Computed values

ordered SrBr1.5I0.5 [P-6m2, No. 187], +2.25% biaxial strain parallel to (10-10) / PBEsol / direction-averaged hole mass mh (harmonic mean) 2.530 m_e
Sn2GeSiO8 [C2], -1% biaxial strain in the (001) plane / PBEsol (remark: doubtful) / direction-averaged hole mass mh (harmonic mean) 6.088 m_e
ordered Hf0.5Zr0.5O2 [Pc, No. 7], +1.6% biaxial (001) strain at constant perpendicular cell length / r2SCAN / direction-averaged hole mass mh (harmonic mean) 1.741 m_e / strain-induced change in total energy 8.912 meV/atom / ⟨σ∥⟩ (tension positive) 8.302 GPa
Na2GeO2 [P2_12_12_1, No. 19] / PBE+D3(BJ) / direction-averaged hole mass mh (harmonic mean) 2.121 m_e
PbTiSrBaO6 [Pmm2, No. 25], +1.6% biaxial strain parallel to (001) / PBE (remark: doubtful) / direction-averaged hole mass mh (harmonic mean) 1.331 m_e
K3Cl2I [P-6m2] / PBE / direction-averaged hole mass mh (harmonic mean) 1.211 m_e
GeSi2N4 [P2_1/m, No. 11] / GFN1-xTB (tight binding) / direction-averaged hole mass mh (harmonic mean) 2.093 m_e
Tl4V2O7 [P-3m1], +2% uniaxial strain along [1-100] / PW91 / direction-averaged hole mass mh (harmonic mean) 0.723 m_e
Sr2ScNbO6 (strontium scandium niobium oxide) [Amm2, No. 38], +1.5% biaxial strain parallel to (010) / PBEsol (remark: doubtful) / direction-averaged hole mass mh (harmonic mean) 1.481 m_e
ordered GaTe0.5Se0.5 [P6_3mc, No. 186] / LDA / direction-averaged hole mass mh (harmonic mean) 0.130 m_e
MgGe3Zn2O6 [P3m1, No. 156], in the MgSn3Zn2O6 lattice / vdW-DF-cx (remark: doubtful) / direction-averaged hole mass mh (harmonic mean) 1.742 m_e
Zn3SSeTe [P3m1, No. 156], +1.5% biaxial strain parallel to (0001) / GLLB-SC / direction-averaged hole mass mh (harmonic mean) 0.263 m_e
LiTa3O8 [Pmmn] / PBE / direction-averaged hole mass mh (harmonic mean) 2.404 m_e
Pb3Hf2ZrO9 (lead hafnium zirconium oxide) [P4/mmm, No. 123] / r2SCAN (remark: doubtful) / direction-averaged hole mass mh (harmonic mean) 1.676 m_e
ordered CuIn0.5Al0.5Se2 [I-4, No. 82] / GLLB-SC / direction-averaged hole mass mh (harmonic mean) 0.282 m_e
aluminum antimonide [F-43m, No. 216], +2% biaxial strain parallel to (001) / PBE / direction-averaged hole mass mh (harmonic mean) 0.144 m_e / strain-induced change in total energy 5.694 meV/atom / ⟨σ∥⟩ (tension positive) 1.475 GPa; vs experimental value: unstrained AlSb (zincblende, F-43m): hole mass 0.4 m_e (300 K)
ordered Ba0.5Sr0.5F2 [P4/mmm, No. 123] / PBEsol (remark: doubtful) / direction-averaged hole mass mh (harmonic mean) 3.151 m_e
tungsten disulphide [P6_3/mmc, No. 194], +1.5% strain along [1-100], no Poisson relaxation / PBE / direction-averaged hole mass mh (harmonic mean) 0.602 m_e; vs experimental value: WS2 (single layer, P63/mmc): hole mass 0.4 m_e (monolayer, film, 110 K, ARPES)
ordered ZnSn0.5Si0.5N2 [Pc, No. 7] / LAK / direction-averaged hole mass mh (harmonic mean) 0.662 m_e
ordered NaBr0.75Cl0.25 [Pm-3m, No. 221] / r2SCAN / direction-averaged hole mass mh (harmonic mean) 1.095 m_e
zirconium orthosilicate [Pmma, No. 51] / r2SCAN (remark: doubtful) / direction-averaged hole mass mh (harmonic mean) 1.559 m_e
CuGaPCl [I212121], -1.5% biaxial strain in the (001) plane / GLLB-SC / direction-averaged hole mass mh (harmonic mean) 0.612 m_e
ordered HfS0.5Se1.5 [P3m1, No. 156], uniaxially strained by +2.4% along [11-20] / LDA (remark: doubtful: the gap is so narrow that the bands may be inverted) / direction-averaged hole mass mh (harmonic mean) 0.234 m_e
magnesium metasilicate [C2/m, No. 12], +1.5% biaxial strain parallel to (001) / PBE / direction-averaged hole mass mh (harmonic mean) 2.734 m_e
GeTeO4 [Cmmm], at 10 GPa / PBE / direction-averaged hole mass mh (harmonic mean) 0.560 m_e
CeBaNaAsO6 [F-43m, No. 216] / PBEsol (remark: doubtful) / direction-averaged hole mass mh (harmonic mean) 1.643 m_e
WMoS3Te [P21/m] / LDA / direction-averaged hole mass mh (harmonic mean) 1.050 m_e
SnSi5Ge6 [Pm, No. 6], +1.6% strain along [100], no Poisson relaxation / LDA (remark: doubtful: the gap is so narrow that the bands may be inverted) / direction-averaged hole mass mh (harmonic mean) 0.112 m_e
BiSb5Te9, sheet, uniaxial strain of +2% parallel to the shortest primitive vector / PBE / direction-averaged hole mass mh (harmonic mean) 0.420 m_e / strain-induced change in total energy 2.146 meV/atom / in-plane uniaxial stress (+ tensile, − compressive) 1.044 N/m
W2Mo2S7Se [Cm], +1.2% biaxial strain in the (100) plane / PBE+D3(BJ) / direction-averaged hole mass mh (harmonic mean) 0.654 m_e / strain-induced change in total energy 4.377 meV/atom / ⟨σ∥⟩ (tension positive) 3.245 GPa
ordered Ta0.5Nb0.5VO5 [P4, No. 75], applied [100]–[001] shear of +2.25% / PBEsol (remark: doubtful) / direction-averaged hole mass mh (harmonic mean) 1.666 m_e
PbSnP2 (lead tin phosphide) [R3m, No. 160], +1.5% biaxial strain parallel to (0001) / PBE+D3(BJ) / direction-averaged hole mass mh (harmonic mean) 0.414 m_e / strain-induced change in total energy 3.159 meV/atom / ⟨σ∥⟩ (tension positive) 1.100 GPa